PBEsol predicts that cubic ZrAg₂Zn (space group Fm3̄m) (remark: without LO-TO splitting) has a highest Γ-point phonon frequency of 185 cm⁻¹.

PBEsol predicts that krutaite (copper diselenide) has an average DOS within approximately ±0.4 eV of the Fermi level of 0.545 states/eV per atom, a Voigt–Reuss–Hill shear modulus of 30.96 GPa, a Hill Young's modulus EH of 82.19 GPa, an elastic stiffness constant C11 of 115.4 GPa, an elastic stiffness constant C12 of 61.23 GPa and an elastic stiffness constant C44 of 33.86 GPa.

PET-OMAD-S (machine-learned potential) gives trigonal MgGeN₂ (magnesium germanium nitride) (space group P3m1) a lowest optical phonon frequency at Γ (imaginary shown as negative) of 121.7 cm⁻¹.

PET-OMAD-S (machine-learned potential) gives cubic KBi₂ (space group Fd3̄m) a bulk modulus B0 of 30 GPa.

r²SCAN predicts that spinel sodium molybdate (remark: doubtful: it includes the strain energy of another functional's geometry) has a formation energy per atom of -2.25 eV/atom. In experiments on Na2MoO4 (Fd-3m), the formation enthalpy is -364 kcal/mol (298 K).

HSE06@PBE gives half-Heusler HfPtGe (uniaxially strained by +2.4% along [001]) a calculated band gap of 1.28 eV.

SevenNet-l3i5 (machine-learned potential) predicts that rhombohedral Ru₅Ir (space group R32) has a formation energy per atom of -0.03 eV/atom.

PBE predicts that LaRu2Si2 (space group I4/mmm) has an average DOS within approximately ±0.2 eV of the Fermi level of 0.445 states/eV per atom.

r²SCAN predicts that cubic KTaO₃ (potassium tantalum oxide) (space group Pm3̄m) (+2% biaxial strain parallel to (001)) has a mean atomic volume of 13.2 Å³/atom. In the lab, unstrained KTaO3 (Pm-3m) shows a volume of 12.69 Å³/atom (298 K, diffraction).

PBEsol predicts that Cu2O (space group Pn-3m) has an a of 4.232 Å, a ρ_calc of 6.269 g/cm³, a mean nearest-neighbor separation of 1.833 Å, a minimum distance from O to its nearest neighbors of 1.833 Å and a longest O–X distance (X = first-shell neighbor) of 1.833 Å. In the lab, it shows a = 4.257 Å (cuprite) and a density of 6106 kg/m³ (cuprite).

PBEsol gives NiCuAl (space group P3m1) a bulk modulus B0 of 152 GPa.

PET-OMAD-S (machine-learned potential) gives AlB2-type zirconium diboride a Voigt–Reuss–Hill shear modulus of 201.2 GPa, a Hill Young's modulus EH of 463.1 GPa, an elastic stiffness constant C11 of 512.5 GPa, an elastic stiffness constant C12 of 48.82 GPa, an elastic stiffness constant C13 of 129.3 GPa and an elastic stiffness constant C33 of 356.6 GPa. When ZrB2 (P6/mmm) is measured, the shear modulus is 225 GPa (ceramic), the Young's modulus is 450 GPa (ceramic), the C11 is 567.8 GPa (single crystal, 300 K), the C12 is 56.9 GPa (single crystal, 300 K), the C13 is 121 GPa (hexagonal) and the C33 is 436 GPa (single crystal, 300 K, rectangular parallelepiped resonance).